Computed values

Q: What does r2SCAN give for PuO (R-3m) (remark: doubtful: it includes the strain energy of another functional's geometry)?
A: The formation energy from the elements is -2.99 eV atom⁻¹.

Q: What does PBEsol give for U₂Rh₂Sn (P4/mbm) (biaxially strained by +3% in the (001) plane)?
A: The atomic volume is 20.1 Å^3/atom.

Task: estimate the rVV10 result for Ta₂Se₅ (Pmmn) (biaxially strained by -1% in the (001) plane).
Answer: atomic volume 32.3 Å^3/atom

Q: What does HSE06 give for BaPt2P (I41/amd) (+1.5% biaxial strain in the (110) plane)?
A: The calculated band gap Eg is 0.00 eV.

Task: estimate the WC result for YScO3 (Pnma).
Answer: calculated smallest valence-to-conduction band gap at the same k-point 4.437 eV

Task: estimate the PET-MAD-S 1.6 (machine-learned potential) result for silver gallium telluride (AgGaTe₂) (Amm2) (-0.8% uniaxial deformation along [010]).
Answer: atomic volume 31.3 Å^3/atom
As measured, unstrained AgGaTe2 (I-42d) has a volume of 29.51 Å³/atom (diffraction).

Task: estimate the r2SCAN result for ordered Nb₃Mo₀.₂₅W₀.₇₅ (I4/mmm) ((001) plane strained biaxially by +1%, remaining dimensions unchanged).
Answer: nearest-neighbor distance averaged over all atoms 2.838 Å, shortest Mo–neighbor distance in the first coordination shell 2.838 Å and longest Mo bond length in the first coordination shell 2.838 Å

Q: What does HSE06 give for LaLuAl2O6 (P-3m1)?
A: The calculated smallest valence-to-conduction band gap at the same k-point is 5.397 eV.

Task: estimate the HSE06 result for SbAs₃Te₆ (P2₁/m) (biaxially strained by +3.6% in the (001) plane).
Answer: a 12.29 Å, unit cell dimension b 4.219 Å, length of lattice vector c 13.34 Å, crystallographic density Dx 5.646 g cm⁻³, nearest-neighbor distance averaged over all atoms 2.721 Å and shortest Te–neighbor distance in the first coordination shell 2.596 Å

Q: What does r2SCAN give for Ir₂Ge₃ (C2/c) (in the Co₂Ge₃ lattice)?
A: The density of states N(E) averaged over approximately EF ± 0.2 eV is 0.222 states/eV per atom.

Task: estimate the r²SCAN+rVV10 result for Ag₂MoBr₆ (R-3) (+0.5% uniaxial deformation along [11-20]).
Answer: atomic volume 27.0 Å^3/atom

Q: What does LDA give for Sc₄AsTeSeS (Imma) (Imma ordering, 100% unlike pairs)?
A: The formation energy from the elements is -1.68 eV atom⁻¹.

Task: estimate the WC result for PbB2Se4 (I422).
Answer: elastic stiffness c33 134.6 GPa

Q: What does rev-vdW-DF2 give for Ca₃Y₃As₂PS₃ (Cm)?
A: The calculated band gap Eg is 0.43 eV.

Task: estimate the PET-OMat-S (machine-learned potential) result for HfTiMoPd (P4mm) (biaxially strained by +2.4% in the (001) plane).
Answer: atomic volume 17.5 Å^3/atom

Q: What does PBEsol give for KLaAs (Imm2)?
A: The atomic volume is 30.3 Å^3/atom.